Computed values

anticotunnite Li2O / HSE06 / theoretical smallest direct gap: 7.548 eV
YTiNbIr2 (I-4m2) / RPA@r2SCAN / enthalpy of formation: -0.68 eV atom⁻¹
Ba2LiAg3In4 (P-4m2) / PBEsol / volume per atom: 26.0 Å³/atom
C4H4N6S2 (C2/c), at p = 8 GPa / rVV10 (remark: without LO-TO splitting) / maximum zone-center phonon frequency (no LO-TO splitting): 3193 1/cm
Ca2CdPSb (Cmc2_1), uniaxial [100] strain of +0.5% / PET-OMat-S+D3(BJ) (machine-learned potential) / strain energy: 0.159 meV/atom / uniaxial normal stress (compression negative): 0.394 GPa
CdCoOS (P4/nmm) / r2SCAN / density of states N(E) averaged over approximately EF ± 0.2 eV: 0.274 states/eV per atom / degree of spin polarisation around EF: -5.52 % / maximum site-projected spin moment: 2.358 μ_B
SnZrO3 (P4mm), uniaxial [110] strain of -0.5% / MACE-MPA-0+D3(BJ) (machine-learned potential) / strain energy: 0.141 meV/atom / uniaxial normal stress (compression negative): -0.612 GPa
UAu2 (Cmmm), (001) plane strained biaxially by +2% / LDA / volume per atom: 19.4 Å³/atom [experiment: unstrained UAu2 (P-3m1): volume = 20.30 Å³/atom (diffraction)]
SnGeSi4N8 (Pm), +0.5% uniaxial strain along [100] / r2SCAN / electron band mass: 0.44 m_0
MnFe3Co2Ni2 (Amm2), at p = 15 GPa / MEAM (force field) / volume per atom: 10.7 Å³/atom
La3Zn4Si2 (P-62m), on the lattice of Sc3Zn4Si2 / HSE06 / density of states N(E) averaged over approximately EF ± 0.2 eV: 0.302 states/eV per atom / Voigt–Reuss–Hill shear modulus: 69.13 GPa / VRH Young's modulus: 183.7 GPa / c11: 219.8 GPa / c12: 124.4 GPa / c13: 170.7 GPa
Ta4Mo3Ir (Pmmm), (001) plane strained biaxially by +2.4% / LDA / density of states N(E) averaged over approximately EF ± 0.2 eV: 0.576 states/eV per atom